C15 Zn2Zr / r²SCAN / cell volume per atom 16.6 Å³/atom [observed: volume 16.86 Å³/atom (diffraction)]
Cu3Bi6S10I [Pnma, No. 62] / r²SCAN+D4 / cell volume per atom 23.8 Å³/atom [observed: volume 23.98 Å³/atom (296 K, diffraction)]
MnBr2 (manganese(II) bromide) [P-3m1, No. 164] / r²SCAN / cell volume per atom 28.1 Å³/atom
M-type hexaferrite SrFe12O19 / PBE / cell volume per atom 10.3 Å³/atom [observed: volume 10.81 Å³/atom (293 K, diffraction)]
Td-tungsten ditelluride / BEEF-vdW / cell volume per atom 27.9 Å³/atom
dimorphite (tetraarsenic trisulfide) / PBEsol / cell volume per atom 25.6 Å³/atom [observed: volume 26.08 Å³/atom (diffraction)]
tetragonal scheelite bismuth vanadate / MS2 / cell volume per atom 12.6 Å³/atom [observed: BiVO4 (Pbcn): volume 13.46 Å³/atom (diffraction)]
Sn7Ru3 [Im-3m, No. 229] / LAK / cell volume per atom 21.8 Å³/atom [observed: volume 20.46 Å³/atom (293 K, diffraction)]
MnAl2O4 spinel [Fd-3m] / vdW-DF2 / cell volume per atom 10.4 Å³/atom
HgGdCsSe3 [Cmcm, No. 63] / revPBE+D3 / cell volume per atom 30.9 Å³/atom [observed: volume 31.44 Å³/atom (153 K, diffraction)]
tetragonal SrC2 [I4/mmm] / r²SCAN / cell volume per atom 19.1 Å³/atom [observed: volume 19.09 Å³/atom (diffraction)]
layered cesium antimony iodide / AM05 / cell volume per atom 47.9 Å³/atom [observed: volume 46.04 Å³/atom (diffraction)]